PET-OMat-S (machine-learned potential) run on MnGa2Se4 (I-4), -3.6% biaxial strain in the (001) plane (remark: without LO-TO splitting) finished: highest zone-center phonon = 241 cm⁻¹; vs experiment: unstrained MnGa2Se4 (I-4): highest zone-centre phonon = 255.3 cm⁻¹ (single crystal, 295 K, polarised Raman)
DFT-PBEsol run on GaAl3As3Bi (R3m) (remark: without LO-TO splitting) finished: highest zone-center phonon = 356 cm⁻¹
DFT-HSE06 run on antiperovskite Sr3SnO (Pm-3m) (remark: without LO-TO splitting) finished: highest zone-center phonon = 244 cm⁻¹
DFT-PBEsol run on scheelite SrWO4 (I41/a), -0.8% uniaxial strain along [110] (remark: without LO-TO splitting) finished: highest zone-center phonon = 916 cm⁻¹; vs experiment: unstrained SrWO4 (I41/a): highest zone-centre phonon = 921 cm⁻¹ (room-temperature Raman scattering)
DFT-r2SCAN run on double perovskite Cs2AgScBr6 (remark: without LO-TO splitting) finished: highest zone-center phonon = 228 cm⁻¹
HISS run on A15 Mo3Sn (Pm-3n), -2% biaxial strain in the (001) plane (remark: without LO-TO splitting) finished: highest zone-center phonon = 281 cm⁻¹
AM05 run on CrSn4 (Im-3m) (remark: without LO-TO splitting) finished: highest zone-center phonon = 248 cm⁻¹
DFT-r2SCAN run on cadmium selenide (Pmmn) (remark: without LO-TO splitting) finished: highest zone-center phonon = 207 cm⁻¹